{"formula": "Ni₆GeSb", "sg": "Pmm2", "xc": "r2SCAN", "volume [A^3/atom]": 11.8}
{"formula": "Cm₂TeI₂", "sg": "R-3m", "xc": "r2SCAN+rVV10", "volume [A^3/atom]": 35.1}
{"formula": "RbGdCdSe3", "sg": "Cmcm", "xc": "r2SCAN+rVV10", "volume [A^3/atom]": 29.8}
{"formula": "HfRu₄Al₃", "sg": "Pmmm", "xc": "r2SCAN", "volume [A^3/atom]": 14.2}
{"formula": "CaLaCo", "sg": "P-3m1", "xc": "r2SCAN", "volume [A^3/atom]": 32.3}
{"formula": "TiV₂Si₆", "sg": "C222", "xc": "r2SCAN", "volume [A^3/atom]": 13.0}
{"formula": "RaIF", "sg": "P4/nmm", "xc": "r2SCAN+rVV10", "volume [A^3/atom]": 30.5}
{"formula": "BiIn₄SnSe₈", "sg": "R3m", "xc": "r2SCAN+rVV10", "volume [A^3/atom]": 28.9}
{"formula": "Hf₂Mn₄Al₃C₃", "sg": "C2/c", "xc": "r2SCAN", "volume [A^3/atom]": 12.5}
{"formula": "PuNi4", "sg": "C2/m", "xc": "r2SCAN", "volume [A^3/atom]": 13.6, "expt.": "volume 13.89 Å³/atom (diffraction)"}
{"formula": "LaInB₁₂", "sg": "Fm-3m", "xc": "r2SCAN", "volume [A^3/atom]": 10.6}
{"formula": "C₁₁H₁₉ClN₂Pd", "sg": "P-1", "xc": "r2SCAN+rVV10", "volume [A^3/atom]": 8.7}
{"formula": "TlMgTiCl₆", "sg": "Cc", "xc": "r2SCAN+U+rVV10", "volume [A^3/atom]": 27.4}
{"formula": "Ca₂CuZn₃Ga₄", "sg": "P-4m2", "xc": "r2SCAN", "volume [A^3/atom]": 18.5}
{"formula": "LaZrCu₁₀", "sg": "Pmmm", "xc": "r2SCAN", "volume [A^3/atom]": 14.6}
{"formula": "Na₂HgF₆", "sg": "Pnnm", "xc": "r2SCAN", "volume [A^3/atom]": 15.8}